DFT results

HSE gives Ta2NbIn2Se6 (R32) (remark: doubtful: it includes the strain energy of another functional's geometry) a heat of formation of -0.84 eV per atom.

HSE12s gives the (110) surface of CoNi2Cu (P4/mmm) (7.0 Å film) a calculated energy gap of 0.00 eV.

r²SCAN predicts that a neutral native Ni interstitial in CdNiF₆ (R3̄, rhombohedral) (32-atom cell) has a largest atomic shift in the host crystal of 0.486 Å.

GGA-PBEsol predicts that a (001) film of TaNb2 (about 10 Å thick, with Ni for the outermost Nb) has a mean distance to the closest neighbouring atom of 2.643 Å, a separation of the outermost nuclei along the surface normal of 7.153 Å and a nearest-neighbour distance from a substitution site to the rest of the slab of 2.571 Å.

r2SCAN+rVV10 predicts that a neutral Ga-on-Al antisite in Hf2Ga2Al (Fdd2) (30-atom cell, from the pure elements) has an E_form of 0.01 eV.

HSE predicts that a neutral native S interstitial in iron indium sulfide (I4̄2m, tetragonal) (35-atom cell) has a calculated energy gap between occupied and unoccupied states of 1.335 eV, a total magnetization of the cell of 20 Bohr magnetons and a maximum local spin moment of 3.500 Bohr magnetons.

SevenNet-l3i5+D3(BJ) (machine-learned potential) predicts that a Cd dopant on an Ag site (3-fold site) in Ag₄TeO₄S (P2₁3, cubic) (1 in 16) has a ΔE_sub of -1.03 eV.

PET-OMat-S (machine-learned potential) predicts that a Sb dopant on a Pb site (site 1 of 2) in SnPb₃Se₄ (Pmn2₁, orthorhombic) (1 in 12) has a ΔE_sub of 1.01 eV.

GGA-PBEsol gives antifluorite magnesium silicide a modulus of rigidity (Hill average) of 46.91 GPa, a modulus of elasticity (Hill average) of 110.3 GPa, an elastic tensor component C11 of 119.7 GPa, an elastic tensor component C12 of 25.23 GPa, an elastic tensor component C44 of 46.69 GPa and a Voigt-Reuss-Hill Poisson ratio ν_VRH of 0.176. Experimentally, it has a shear modulus of 47.6 GPa (Voigt average from measured stiffnesses), a Young's modulus of 120 GPa (antifluorite), a C11 of 121 GPa, a C12 of 22 GPa (300 K), a C44 of 46.4 GPa and a Poisson's ratio of 0.18.

HSE gives AuRbSe (Cmcm, orthorhombic) a unit-cell edge length a of 6.912 Å, a unit cell dimension b of 8.424 Å and a cell parameter along the c axis of 7.117 Å. Experiment gives it a = 6.782, b = 8.332, c = 6.744 Å (diffraction, on the paper's own axes).

vdW-DF-cx predicts that Y₂MgBaO₅(100) surface (Immm, orthorhombic) (5.6 Å film) (remark: doubtful: it includes the strain energy of another functional's geometry) has a γ_surf of 1.57 J/m^2.

r2SCAN+rVV10 gives MoV₃(100) surface (Immm, orthorhombic) (9.0 Å film) an electronic DOS in a window of about ±0.2 eV centered on the Fermi energy of 1.385 states/eV per atom.

GGA-PBEsol predicts that a B dopant on a N site (site 3 of 3) in ZrHf₃N₃ (R3m, rhombohedral) (1 in 12) has an electronic DOS in a window of about ±0.4 eV centered on the Fermi energy of 0.450 states/eV per atom.

r2SCAN+rVV10 predicts that neutral Ti on the Co site in CoCrTi₂ (P4/mmm, tetragonal) (32-atom cell) has an electronic DOS in a window of about ±0.4 eV centered on the Fermi energy of 0.937 states/eV per atom.

r2SCAN+D3(BJ) predicts that neutral Sb on the P site (site 1 of 3) in AlGaPSb (P3m1, trigonal) (48-atom cell) has a calculated energy gap between occupied and unoccupied states of 0.054 eV.

r²SCAN predicts that a neutral native Ga interstitial in GaIn₅N₄As₂ (Cm, monoclinic) (24-atom cell) has an electronic DOS in a window of about ±0.4 eV centered on the Fermi energy of 0.112 states/eV per atom.

GW (G₀W₀@r2SCAN) gives a neutral O vacancy defect (site 1 of 3) in Mo₂Ag₆O₇F₃Cl (P3m1, trigonal) (38-atom cell) a calculated widest gap in the density of states around E_F of 3.063 eV and a calculated energy gap between occupied and unoccupied states of 3.063 eV.

PET-OMat-S (machine-learned potential) gives ordered CdSe₀.₈Te₀.₂ (I4̄, tetragonal) a lowest optical-branch frequency at the BZ center (negative for an imaginary mode) of 43.67 cm-1.

GGA-PBEsol predicts that a P dopant on an O site in Ca₃SiO (Imma, orthorhombic) (1 in 6) has a ΔE_sub of 6.08 eV.

PET-OMat-S (machine-learned potential) predicts that Cu₂CeSi₂(100) surface (I4/mmm, tetragonal) (8.1 Å film) has a γ_surf of 1.50 J/m^2.

r²SCAN gives In₃Sr₂ (Fdd2, orthorhombic) an electronic DOS in a window of about ±0.2 eV centered on the Fermi energy of 0.497 states/eV per atom.

MACE-MPA-0+D3(BJ) (machine-learned potential) gives a P dopant on a S site (next to 1 Hf and 2 Zr) in Zr₃HfS₄Se₄ (P3, trigonal) (1 in 12) a ΔE_sub of 2.24 eV.

vdW-DF-cx gives Bi₂Se₃O₁₀ (C2/c, monoclinic) a calculated widest gap in the density of states around E_F of 3.580 eV and a calculated energy gap between occupied and unoccupied states of 3.580 eV.

GGA-PBEsol gives a P dopant on a Sn site (next to 2 Ge and 2 Sn) in ordered Sn₀.₅Ge₀.₂₅Si₀.₂₅ (I2₁2₁2₁, orthorhombic) (1 in 16) (remark: doubtful) a ΔE_sub of 0.41 eV.